We ran r2SCAN on tetragonal B2Cu2O6Sr (I4/mcm) and found that its energy of formation is -2.10 eV/atom. When orthorhombic As2MoRu2Zr (Pmn2_1) is calculated with PBEsol, the energy of formation is -0.53 eV/atom. We ran r2SCAN on rhombohedral BaC2MgO6 (R-3c) and found that its energy of formation is -2.33 eV/atom. Experimentally, it has a formation enthalpy of -2351 kJ/mol (298.15 K, temperature dependence of the solubility product). When tetragonal As2Ni3Rh (P4mm) is calculated with r2SCAN, the energy of formation is -0.28 eV/atom.